Y₇CoI₁₂ (yttrium cobalt iodide) [No. 148] by r2SCAN+U+rVV10 → computed least direct gap 0.11 eV
AgCd₃SeI₅ [No. 8] by HSE06 → computed least direct gap 2.36 eV, density 4.66 g/cm³, energy above competing phases 16 meV/atom
Ba3Hf2O7 [I4/mmm], no spin by HSE06 → computed least direct gap 5.28 eV, density 7.72 g/cm³
BaSrSi2O6 [P21] by HSE06 → computed least direct gap 6.42 eV
KPrS₂ (potassium praseodymium sulfide) [No. 166] by HSEsol (remark: 4f levels left out) → computed least direct gap 3.51 eV
SeO₂ [No. 57] by r2SCAN+rVV10 → computed least direct gap 3.90 eV
CoAs₂O₇ [No. 5] by r2SCAN+U → computed least direct gap 1.07 eV
LiTaIrGa [F-43m] by HSE06 → computed least direct gap 2.09 eV
KCO₂F [No. 33] by PBE0 → computed least direct gap 7.92 eV, density 2.05 g/cm³, energy above competing phases 21 meV/atom
Si₂O(BO₃)₂ [No. 8] by HSE06 → computed least direct gap 7.68 eV
Tl4Ba3Se5 [R-3m] by HSE06 → computed least direct gap 2.20 eV
CsRbHgCl4 [Ama2] by HSE06 → computed least direct gap 4.44 eV
SrCu₂O₂ (strontium copper oxide) [No. 141] by r2SCAN+rVV10 → computed least direct gap 2.03 eV [measured: optical gap = 3.3 eV (tetragonal, direct, approximate)]
ZnMoO₄ (zinc molybdenum oxide) [No. 216] by HSE06 → computed least direct gap 6.09 eV [measured: ZnMoO4 (P2/c): band gap = 3.17 eV (powder, diffuse reflectance)]
CsGeIO₆ [No. 149] by HSE06 → computed least direct gap 4.77 eV
BaPbBr₄ (barium lead bromide) [No. 26] by HSE06 → computed least direct gap 4.11 eV
Ca₂PbO₄ (calcium lead oxide) [No. 55] by HSE06 → computed least direct gap 3.06 eV, computed band gap with spin-orbit coupling 2.77 eV [measured: band gap = 2.94 eV (orthorhombic, powder)]
BaHgGeS₄ [No. 40] by HSE06 → computed least direct gap 2.99 eV
BaPa₂O₆ (barium protactinium oxide) [No. 164] by HSE06 → computed least direct gap 5.03 eV
Al₃VO₆ (aluminum vanadium oxide) [No. 146] by r2SCAN+U → computed least direct gap 1.80 eV
Ra₂MgUO₆ (radium magnesium uranium oxide) [No. 186] by HSE06 → computed least direct gap 4.06 eV
NaFeS₂ (sodium iron sulfide) [No. 122] by HSE06 → computed least direct gap 2.78 eV, density 2.54 g/cm³
LiCu₂PS₄ [No. 31] by HSE06 → computed least direct gap 2.85 eV
AlSbTe [No. 6] by r2SCANh → computed least direct gap 1.87 eV, density 4.25 g/cm³